compound & space group & case & method & remark & result & expt. \\
\hline
wurtzite indium antimonide & No. 186 & (10-10)-oriented surface, 8.0 Å slab & DFT-r2SCAN & - & mean NN distance 2.800 Å; slab thickness d between the centres of the outermost atoms 6.007 Å; minimum nearest-neighbour distance 2.763 Å & - \\
ordered AlP0.5As0.5 & No. 115 & neutral aluminum-on-phosphorus antisite (AlP), 32-atom supercell, referenced to the pure elements & WC & doubtful: it includes the strain energy of another functional's geometry & E_form 4.0 eV & - \\
PbSnO2 & I-4m2 & sheet, 1 layer & vdW-DF2 & doubtful: it includes the strain energy of another functional's geometry & formation energy from the elements -1.3 eV/atom & - \\
anticotunnite sodium sulfide & - & - & PET-OMAD-S (machine-learned potential) & - & mean atomic volume 21 A^3/atom & Na2S (Fm-3m): volume = 23.39 Å³/atom (diffraction) \\
BaZrO3 (barium zirconate) & No. 74 & - & SevenNet-l3i5 (machine-learned potential) & - & mean atomic volume 15 A^3/atom & BaZrO3 (Pm-3m): volume = 14.73 Å³/atom (diffraction) \\
FeNi3 & No. 139 & neutral nickel monovacancy (VNi) (site 1 of 2), 32-atom simulation cell & DFT-PBE & - & N(E) within ~0.4 eV of EF 0.981 states/eV per atom; spin polarisation near the Fermi level -53.21 %; net spin magnetic moment per cell 35.86 Bohr magnetons; largest atomic spin magnetic moment 2.860 Bohr magnetons & - \\
BiIn2 & No. 187 & (11-20)-oriented surface, 13.6 Å slab & DFT-r2SCAN & - & WF 3.9 eV & - \\
C2SiZr & No. 160 & - & SevenNet-0 (machine-learned potential) & doubtful: the cell is unstable against strain in DFT & isotropic shear modulus μ (Hill approximation) 55.72 GPa; polycrystalline Young's modulus (Hill) 151.2 GPa; elastic stiffness coefficient c11 294.6 GPa; elastic stiffness coefficient c12 132.6 GPa; elastic stiffness coefficient c13 115.5 GPa; elastic stiffness coefficient c33 266.9 GPa & - \\
ordered In0.25Al0.75As & No. 8 & (010)-oriented surface, 4.1 Å slab & MACE-MPA-0 (machine-learned potential) & - & surface formation energy 0.5 J m-2 & - \\
Ge2NiPt & No. 11 & (010)-oriented surface, 5.5 Å slab & DFT (LDA) & doubtful: it includes the strain energy of another functional's geometry & surface formation energy 1.7 J m-2 & - \\
Bi3Se4 & R-3m & - & DFT (LDA) & - & N(E) within ~0.2 eV of EF 0.393 states/eV per atom & - \\
FeNi & No. 65 & (010)-oriented surface, 10.8 Å slab & PET-OMat-S (machine-learned potential) & - & surface formation energy 2.4 J m-2 & - \\
half-Heusler AuScSn & - & (110)-oriented surface, 6.8 Å slab & DFT-PBEsol & - & WF 4.4 eV & - \\
In2GaP2As & P3m1 & Hg substituting for In (site 4 of 4), 1 in 12 & DFT-PBEsol & doubtful & net spin magnetic moment per cell 0.153 Bohr magnetons; largest atomic spin magnetic moment 0.014 Bohr magnetons & - \\
Ge (germanium) & No. 96 & (001)-oriented surface, H-terminated 5.3 Å slab & HSE06@PBE & - & EA 3.1 eV & - \\
B2 TiZn & Pm-3m & neutral Zn vacancy, 32-atom cell & DFT-PBEsol & - & mean outward displacement of first-shell atoms from the defect site -0.132 Å; max. displacement of host atoms 0.132 Å & - \\
FePd (iron palladium) & No. 194 & neutral iron monovacancy (VFe), 36-atom simulation cell & DFT-PBEsol & - & mean outward displacement of first-shell atoms from the defect site 0.000 Å; max. displacement of host atoms 0.065 Å & - \\
Ge2MoSi4W2 & No. 44 & - & DFT-PBE & - & lattice parameter a 3.264 Å; unit-cell parameter b 9.799 Å; cell parameter along the c axis 8.005 Å & - \\
Se4SnW & No. 187 & bismuth-on-tin substitution (BiSn), substituted fraction x = 1/4 & MACE-MPA-0 (machine-learned potential) & doubtful: it includes the strain energy of another functional's geometry & substitutional energy 0.8 eV & - \\
Co8NbTa2Ti & No. 156 & neutral niobium-on-tantalum antisite (NbTa) (next to 12 Co, 1 Nb and 3 Ti), 36-atom supercell, referenced to the pure elements & DFT-PBEsol & - & E_form 0.2 eV & - \\
ordered Ga0.75In0.25N & No. 8 & (010)-oriented surface, 8.3 Å slab & DFT (LDA) & - & calculated energy band gap 1.0 eV & Ga0.75In0.25N (alloy, P63mc): band gap = 2.55 eV (film, 105 nm, 295 K, optical transmission) \\
ZrTa2C3 & Immm & (001) surface, 19.3 Å film & DFT-PBE & - & N(E) within ~0.2 eV of EF 0.307 states/eV per atom & - \\
In2NP & No. 26 & (110)-oriented surface, 10.0 Å slab & r²SCAN+D4 & - & ionization potential 5.4 eV & - \\
ordered Cd0.5Zn0.5O & No. 160 & - & PBE+D3(BJ) & - & mean atomic volume 14 A^3/atom & - \\
ordered Ga1.5Al0.5NP & No. 8 & (010)-oriented surface, 3.5 Å slab & HSE06@PBE & - & calculated Eg^dir 3.666 eV & - \\
Co4AlGa3 & Im-3m & - & DFT-PBE & - & bulk elastic modulus 179 GPa & - \\
Ba3O9Ti2Zr & No. 164 & - & DFT-PBEsol & - & mean atomic volume 13 A^3/atom & - \\
Hf3P8Si3 & No. 44 & - & DFT-PBE & - & N(E) within ~0.4 eV of EF 0.322 states/eV per atom & - \\
alpha-cristobalite SiO2 & P41212 & (100) surface, 5.1 Å film & DFT-PBE & - & EA 2.8 eV & SiO2 (amorphous): electron affinity = 0.9 eV (300 K, approximate) \\
CaLi2 & No. 141 & - & DFT-PBEsol & - & lattice parameter a 6.142 Å; cell parameter along the c axis 8.635 Å; density 1.100 g/cm3; mean NN distance 3.236 Å; mean bond length at the Li site for 6-fold coordination 3.065 Å & - \\
Sn4Ge2HfSiO16 & Fmmm & neutral Si-on-Sn antisite (site 2 of 2), 24-atom cell & DFT-PBE & - & calculated widest gap in the density of states around EF 0.858 eV; calculated ε(lowest unoccupied) − ε(highest occupied) 0.858 eV & - \\
ordered Hf0.5Ti0.5S1.5Se0.5 & No. 156 & neutral selenium monovacancy (VSe), 24-atom simulation cell & PBE+D3(BJ) & - & mean outward displacement of first-shell atoms from the defect site 0.023 Å; max. displacement of host atoms 0.023 Å & - \\